hafnium chloride (HfCl4) (space group P2/c)
functional: PBE+D3(BJ)
density: 3.899 g/cm³
lattice constant b: 7.388 Å
lattice constant c: 6.175 Å
β of the conventional cell: 108.5 °
mean distance from the Hf site to its 6 nearest neighbours: 2.478 Å
experimental value: density = 3.9 g/cm³, a = 6.327, b = 7.377, c = 6.2 Å (diffraction, on the paper's own axes)

CsNaHI (space group P4mm)
functional: DFT (PBE)
static dielectric constant: 7.8

TaSiC2 (space group P-4m2)
functional: DFT (PBE)
density of states within about 0.2 eV of the Fermi level: 0.526 states/eV per atom
mean Fermi velocity: 4.035 10⁵ m/s
shear modulus (Hill average): 61.74 GPa
Young's modulus (Hill average): 167.5 GPa
elastic constant C11: 344.6 GPa
elastic constant C12: 90.26 GPa

Nb2MoWFe8 intermetallic (space group P3m1)
functional: PET-OMat-S (machine-learned potential)
elastic constant C44: 79.28 GPa

corundum-type In2O3 (space group R-3c), biaxially strained by +2% in the (11-20) plane
functional: DFT (PBEsol)
lattice constant a: 5.576 Å
lattice constant c: 14.84 Å
density: 7.063 g/cm³
mean distance to the nearest neighbour: 2.137 Å
shortest distance from In to its first shell of neighbours: 2.131 Å
longest distance from In to its first shell of neighbours: 2.296 Å
experimental value: unstrained In2O3 (R-3c): a = 5.483, c = 14.493 Å (powder XRD); unstrained In2O3 (rhombohedral, R-3c): density = 7.31 g/cm³ (calculated from the unit cell)

Sc4Se3Te3 (space group Pm)
functional: PET-OMAD-S (machine-learned potential)
formation energy: -1.39 eV/atom

barium strontium niobium oxide (BaSr2Nb3O9) (space group P4/mmm), biaxially strained by +2.4% in the (110) plane
functional: PET-OMat-S (machine-learned potential)
volume: 14.3 Å³/atom

Pb4SSe2Te (space group C2/m)
functional: HSE06 hybrid DFT
calculated smallest direct gap: 0.835 eV

CdMgHg2STe3 (space group Amm2)
functional: SCAN
remark: doubtful: it includes the strain energy of another functional's geometry
energy relative to the Pm order: -2.099 meV/atom

Pb2RuTaO6 (space group P4/mmm)
functional: DFT (PBEsol)
lattice constant a: 4.002 Å
lattice constant c: 7.957 Å
density: 10.32 g/cm³
mean distance to the nearest neighbour: 2.121 Å
shortest distance from O to its first shell of neighbours: 1.963 Å
longest distance from O to its first shell of neighbours: 2.016 Å

cobalt nickel boride (CoNiB2) (space group Amm2), biaxially strained by +3% in the (001) plane
functional: DFT (PBEsol)
remark: doubtful
strain normal to the (001) plane: -2.111 %

cesium sulfide (Cs2S3) (space group Cmc21)
functional: r2SCAN meta-GGA
longest distance from S to its first shell of neighbours: 2.081 Å

Al2B4N5As (space group P3m1), pressurized to 3 GPa
functional: PBE+D3(BJ)
density of states within about 0.4 eV of the Fermi level: 0.161 states/eV per atom

tin fluoride (SnF2) (space group P42/mnm)
functional: DFT (PBE)
remark: doubtful
energy relative to the P41212 structure: 79.96 meV/atom

indium aluminum tin oxide (InAlSn2O6) (space group R3)
functional: DFT (PBEsol)
hole mass (harmonic mean over directions): 2.215 m_e

CuInSTe (space group I212121)
functional: DFT (PBEsol)
density: 5.624 g/cm³
mean distance to the nearest neighbour: 2.425 Å
lattice constant a: 5.811 Å
lattice constant b: 5.860 Å
lattice constant c: 11.72 Å
mean distance from the Cu site to its 4 nearest neighbours: 2.431 Å

hafnium carbide (HfC) (space group P63mc)
functional: PET-OMAD-S (machine-learned potential)
volume: 15.6 Å³/atom

TaNS (space group C2/m)
functional: DFT (PBEsol)
formation energy: -0.83 eV/atom

VIn2Ga (space group P42/mnm)
functional: DFT (PBE)
largest spin moment on one atom: 0.800 μB

barium sulfide (Ba2S3) (space group I41md), uniaxially strained by +4.5% along [001], zero transverse strain
functional: HSE06@PBE
calculated smallest direct gap: 2.605 eV

TaTiO4 (space group Cmmm), +0.75% biaxial strain in the (100) plane
functional: DFT (PBE)
longest distance from Ta to its first shell of neighbours: 2.039 Å
strain normal to the (100) plane: -0.280 %

niobium sulfide (NbS2) (space group P-3m1)
functional: r2SCAN+rVV10
density of states within about 0.2 eV of the Fermi level: 0.593 states/eV per atom
mean Fermi velocity: 4.540 10⁵ m/s

cobalt palladium silicide (Co3PdSi4) (space group R3), biaxially strained by +1% in the (10-10) plane
functional: PET-OMat-S (machine-learned potential)
energy relative to the unstrained cell: 2.238 meV/atom
mean in-plane stress, positive in tension: 3.106 GPa

IrCu3Al8 (space group C222), +3% biaxial strain in the (001) plane
functional: DFT (PBE)
remark: doubtful
energy relative to the unstrained cell: 13.88 meV/atom